Calculations on a film with its surfaces parallel to the (010) planes of BCo (film thickness ~11 Å) with DFT (PBE) yield a vacuum work function of 4.80 eV. Calculations on trigonal CGe7 (space group #156) with DFT (PBE) yield a density of states within about 0.4 eV of the Fermi energy of 0.131 states/eV per atom. With LAK, we obtain for a neutral v(Ta) center in tetragonal C3Ta2V (space group #139) (supercell size: 30 atoms) a density of states within about 0.4 eV of the Fermi energy of 0.347 states/eV per atom. With DFT-LDA, we obtain for a P(S) center in trigonal PtS2 (space group #164) (-0.8% biaxial strain in the (0001) plane, 1/18 doping) (remark: doubtful) a total spin moment per cell of 0.000 Bohr magnetons and a maximum local spin moment of 0.000 Bohr magnetons. With DFT (PBE), we obtain for a Ge(Ga) center in cubic Cr3Ga (space group #223) (on 1 of 8 sublattice sites) a density of states within about 0.4 eV of the Fermi energy of 0.662 states/eV per atom. With HSE06@PBE, we obtain for Mg5HgSSe5 (space group Cm) a theoretical VBM–CBM gap of 2.52 eV. With WC, we obtain for orthorhombic GeN2Sn(010) surface (space group #46) (11.7 Å thick layer) (remark: doubtful: it includes the strain energy of another functional's geometry) a surface energy σ of 1.16 J/m². With DFT (PBE), we obtain for tetragonal NiZr2(101) surface (space group #140) (6.0 Å thick layer) (remark: doubtful: it includes the strain energy of another functional's geometry) a surface energy σ of 1.74 J/m². With DFT (PBEsol), we obtain for a neutral V(Sn) center (site 1 of 2) in orthorhombic GeO8Sn3 (space group #71) (24-atom supercell, elemental reference states) an E_f of 11.99 eV. Calculations on HfTiC2 (space group R-3m) with MACE-MPA-0 (machine-learned potential) yield a cell volume per atom of 11.5 A^3/atom. Calculations on rhombohedral BaO2Sr(11-20) surface (space group #166) (7.6 Å thick layer) with HSE06@PBE yield a theoretical VBM–CBM gap of 3.03 eV. With DFT (PBEsol), we obtain for a film with its surfaces parallel to the (010) planes of O5Ta2 (~13 Å thick, outermost O replaced by Se) (remark: doubtful: the cell's symmetry or starting geometry may have kept it from a lower structure) a density of states within about 0.2 eV of the Fermi energy of 0.375 states/eV per atom. With PBE0@PBE, we obtain for wurtzite CdTe(11-20) surface (11.5 Å thick layer) a theoretical VBM–CBM gap of 2.81 eV. As measured, CdTe (P63mc) has a band gap of 1.47 eV (film, UV-Vis absorption). With DFT (PBEsol), we obtain for tetragonal O6Sr2TiZr (space group #124) a highest Γ-point phonon frequency of the simulation cell of 842.0 cm-1. With PBE+D3, we obtain for rock salt BrNa(001) surface (14.8 Å thick layer) a conduction band minimum below the vacuum level of 2.07 eV. Experimentally, BrNa (Fm-3m) has an electron affinity of 0.4 eV (experimental parameter quoted from the review by Poole et al.). Calculations on SrTaNb2C6 (space group Cm) with DFT (PBE) yield a cell volume per atom of 12.7 A^3/atom. Calculations on Nb substituting for Mo in W4Mo (space group R-3m) (1 in 7) with DFT (PBEsol) yield a unit cell dimension a of 4.460 Å, a unit-cell parameter c of 13.65 Å, an average distance from the impurity site to the 8 nearest atoms of 2.744 Å and a relative change in mean atomic volume of 0.339 %. Calculations on rhombohedral GaGeTe (space group #166) with PBE+D3(BJ) yield an E_form of -0.21 eV atom⁻¹. Calculations on trigonal CHfNW (space group #156) with SevenNet-0 (machine-learned potential) yield a GH of 100.5 GPa, an aggregate Young's modulus Y (VRH) of 275.0 GPa, an elastic stiffness constant C11 of 478.4 GPa, an elastic stiffness constant C12 of 264.4 GPa, an elastic stiffness constant C13 of 247.7 GPa and an elastic stiffness constant C33 of 682.6 GPa. Calculations on orthorhombic MgN2Si(010) surface (16.2 Å thick layer) with DFT (PBE) yield an ionization potential (IP) of 5.48 eV. Calculations on the (11-20) surface of Na2TaNbO6 (space group R-3) (5.5 Å film) with DFT (PBE) yield a conduction band minimum below the vacuum level of 2.46 eV. Calculations on rhombohedral C8HfNb2Ta2V2Zr (space group #160) with DFT (PBEsol) yield a density of 9.785 g/cm³, a mean nearest-neighbor separation of 2.189 Å, a unit cell dimension a of 3.130 Å, a unit-cell parameter c of 60.92 Å, an average bond length from Zr to its 6 closest atoms of 2.285 Å and an average bond length from Hf to its 6 closest atoms of 2.262 Å. Calculations on the (11-20) surface of TaNbC2 (space group R-3m) (7.8 Å film) with DFT-LDA yield a surface energy σ of 3.80 J/m². Calculations on rhombohedral CHfTi(11-20) surface (space group #160) (6.3 Å thick layer) with DFT-LDA (remark: doubtful: it includes the strain energy of another functional's geometry) yield a surface energy σ of 3.13 J/m².